First-principles data

formula  space group  case  method  average volume per atom [Å3/atom]  experiment
CeB6  Pm-3m  no spin  DFT (PBE)  10  CeB6 (Pm-3m): volume = 10.11 Å³/atom (100 K, diffraction)
AgSbKr2Cl6  Fm-3m  -  r2SCAN meta-GGA  28  -
CuVO3  R32  -  DFT (PBE)  51  -
LiPbOBr  Pnma  -  r2SCAN+rVV10  22  -
Ta2Bi  P-3m1  -  r2SCAN+rVV10  25  -
CrOF  Pmmn  -  r2SCAN+rVV10  11  -
ThCuSn  I4_1md  -  DFT (PBE)  24  -
RaPtO3  P63mc  -  r2SCANh  16  -
Sr2Ir3Pt3B4  P6/mmm  -  r2SCAN meta-GGA  14  -
KPd2In3  R-3m  -  r2SCAN+rVV10  26  -
BiSnO2Cl  I4mm  -  r2SCAN+rVV10  19  -
BaCu2O4  I41/a  -  DFT (PBE)  14  -
LaMnGe2  Cmcm  -  r2SCAN meta-GGA  21  -
Sr3Mg2Cu2P4  P-3m1  -  r2SCAN meta-GGA  22  -
LaIr2GaSn  P4/nmm  -  r2SCAN meta-GGA  20  -
PdPtI4  P21  -  HSE06+D3  30  -
Zr6FeAl2  P-62m  no spin  r2SCAN meta-GGA  20  Zr6FeAl2 (P-62m): volume = 20.29 Å³/atom (diffraction)
MoSn2  I4/mcm  -  r2SCAN meta-GGA  21  -
Li2MgIr  F-43m  -  DFT (PBE)  15  -
KHClF  Ima2  -  r2SCAN meta-GGA  19  -
RbBa2IO6  P21/m  -  DFT (PBE)  18  -
Mn4Sc3N8  R-3m  -  r2SCAN meta-GGA  10  -
Mg3CrS4  Pm-3m  -  r2SCAN meta-GGA  17  -
KBa3Ag4O8  I4/mmm  -  r2SCAN meta-GGA  17  -
elpasolite Cs2NaTlF6  Fm-3m  -  DFT (PBE)  19  -
Ga2Se5  I4/m  -  DFT (PBE)  26  -
MnNi6GeTe  Amm2  -  r2SCAN+rVV10  13  -
YScIn  Pnma  no spin  r2SCAN meta-GGA  26  -
TaSiAs  P4/nmm  -  DFT (PBE)  16  volume = 16.03 Å³/atom (diffraction)
BaLaMnO4  I4mm  -  r2SCAN meta-GGA  14  -
CsNa4Au  I4/mcm  -  r2SCAN meta-GGA  44  -
Na2CuTe2  Cmce  -  r2SCAN+rVV10  25  -